First-principles data

GGA-PBEsol predicts that the molybdenum manganese iridium germanide MoMnIrGe (F-43m, cubic) (remark: doubtful) has a volume of 13.7 Å³/atom.
r²SCAN+D3(BJ) predicts that C8H7BrO2 (P-1, triclinic) has a lattice constant a of 7.075 Å, a lattice constant b of 7.654 Å, a lattice constant c of 7.766 Å, a density of 1.906 g/cm³, a mean distance to the nearest neighbour of 1.186 Å and a shortest distance from C to its first shell of neighbours of 1.081 Å. Experimentally, it has a = 7.11, b = 7.747, c = 7.835 Å (single crystal, 173 K, single-crystal X-ray diffraction, on the paper's own axes).
r²SCAN+D3(BJ) predicts that the palladium niobium selenide PdNb2Se6 (C2/m, monoclinic) has a lattice constant a of 13.36 Å, a lattice constant b of 3.538 Å, a lattice constant c of 8.615 Å, a density of 6.478 g/cm³, a mean distance to the nearest neighbour of 2.546 Å and a β of the conventional cell of 105.3 °.
DFT-LDA predicts that 6R-tantalum(IV) sulfide (uniaxial [1-100] strain of -2.4%) has a density of states within about 0.2 eV of the Fermi level of 0.561 states/eV per atom.
GGA-PBEsol gives Sc4CoCu2Ga intermetallic (R-3m, rhombohedral) a volume of 16.4 Å³/atom.
r²SCAN predicts that Pb7S3SeTe3 (R3m, rhombohedral) has a lattice constant a of 4.415 Å, a lattice constant c of 75.56 Å, a density of 7.846 g/cm³ and a mean distance to the nearest neighbour of 3.099 Å.
HSE12s predicts that the manganese boride Mn5B2 (C2/c, monoclinic) has a calculated band gap of 0.00 eV.
r²SCAN predicts that ThCuNO (P4/nmm, tetragonal) has an energy of formation of -1.76 eV/atom.
evGW@r²SCAN gives Ca3SiO (Imma, orthorhombic) (uniaxial ε_[100] = +2%, ε_⊥ = 0) a calculated band gap of 0.93 eV. When unstrained Ca3SiO (Imma) is measured, the band gap is 0.87 eV (powder, diffuse reflectance).
GGA-PBEsol gives Fe2Co2Cu5Au3 (Cm) (-0.5% biaxial strain in the (001) plane) a net moment of 0.74 μB/atom.
r²SCAN predicts that NbTa5Mo6 (Immm) (at 3 GPa) has a density of states within about 0.4 eV of the Fermi level of 0.709 states/eV per atom.
vdW-DF-cx predicts that the calcium copper antimonide CaCuSb (P63/mmc, hexagonal) has a volume of 22.7 Å³/atom. When it is measured, the volume is 23.29 Å³/atom (diffraction).
MACE-MPA-0 (machine-learned potential) gives Al4Pb intermetallic (P-3m1, trigonal) an elastic constant C11 of 53.85 GPa, an elastic constant C12 of 36.60 GPa, an elastic constant C13 of 30.54 GPa, an elastic constant C33 of 49.78 GPa and an elastic constant C44 of -0.41 GPa.
TASK predicts that BaSrScFeO6 (F-43m, cubic) (remark: not the ground state; doubtful) has a mean electron mass of 0.54 m_e.
r²SCAN gives the tungsten ruthenium platinum silicide W2RuPt2Si4 (P3m1, trigonal) a volume of 16.5 Å³/atom.
GGA-PBEsol predicts that the zirconium tungsten tantalum carbide ZrW2TaC4 (C2/m, monoclinic) has a density of states within about 0.2 eV of the Fermi level of 0.272 states/eV per atom.
rMS-RPBEl gives the iridium cobalt nickel germanide IrCo3Ni4Ge4 (P3m1, trigonal) a density of states within about 0.4 eV of the Fermi level of 0.608 states/eV per atom, a spin polarisation near the Fermi level of -19.48 % and a largest spin moment on one atom of 1.343 μB.
r²SCAN predicts that the iron cobalt boride FeCo2B (Pnma, orthorhombic) has a volume of 9.5 Å³/atom.
GGA-PBEsol gives Ru2Ni3Ag3 intermetallic (Pmm2, orthorhombic) a volume of 13.7 Å³/atom.
r²SCAN gives the barium strontium ruthenium oxide Ba2SrRu3O9 (R-3m, rhombohedral) (at 3 GPa) a volume of 13.1 Å³/atom.
HSE predicts that iron(II) metasilicate (Pmma, orthorhombic) has a largest spin moment on one atom of 3.688 μB.
PET-MAD-S 1.6 (machine-learned potential) predicts that SrCaIrRh3 intermetallic (R3m, rhombohedral) has a shear modulus (Hill average) of 45.42 GPa, a Young's modulus (Hill average) of 121.8 GPa, an elastic constant C11 of 192.9 GPa, an elastic constant C12 of 85.60 GPa, an elastic constant C13 of 96.63 GPa and an elastic constant C33 of 211.1 GPa.
r²SCAN predicts that ZrFe2Sn intermetallic (Fm-3m, cubic) (remark: doubtful: a missing or small moment may come from starting with too little spin, or none) has an elastic constant C44 of 116.2 GPa.
r²SCAN predicts that CSe2 (R-3c) (at 1 GPa) has an onset of strong absorption (10 per μm) of 2.606 eV, a reflectance at 589 nm of 24.02 %, a refractive index at 589 nm of 2.922, an extinction coefficient at 589 nm of 0.000, a refractive index at 193 nm of 1.383 and an extinction coefficient at 193 nm of 0.466.
optB86b-vdW gives the zirconium oxide Zr3O (P6322, hexagonal) ((0001) in-plane biaxial strain of -1%) a density of states within about 0.2 eV of the Fermi level of 0.722 states/eV per atom.
HSE predicts that TiVCSi (P-3m1, trigonal) (remark: without LO-TO splitting) has a top optical phonon of 686 cm-1.
GGA-PBEsol gives NaF5 (I41/amd) (at 20 GPa) a calculated band gap of 0.97 eV.
DFT-LDA gives Ir3Ni2 intermetallic (I4/mmm, tetragonal) (keeping the Ir3Rh2 lattice) a density of states within about 0.2 eV of the Fermi level of 1.710 states/eV per atom.
WC gives Ru2PtAl3 intermetallic (P4/mmm, tetragonal) (at 20 GPa) a calculated band gap of 0.00 eV.
PET-OMat-S (machine-learned potential) gives Ni5In2 intermetallic (Cccm, orthorhombic) ((001) in-plane biaxial strain of -3%) an energy relative to the unstrained cell of 16.91 meV/atom and a mean in-plane stress, positive in tension of -6.574 GPa.
r²SCAN+D4 predicts that C4H4GaI3N2 (P-1, triclinic) ((010) in-plane biaxial strain of -2.4%) (remark: doubtful) has a hole mass (harmonic mean over directions) of 1.889 m_e.
GGA-PBEsol predicts that rock-salt ZnO (Fm-3m) (-1% uniaxial strain along [111]) has a mean electron mass of 0.19 m_e. In experiments on unstrained ZnO (P63mc), the electron mass is 0.286 m_e (cyclotron mass at 117 meV photon energy, cyclotron resonance).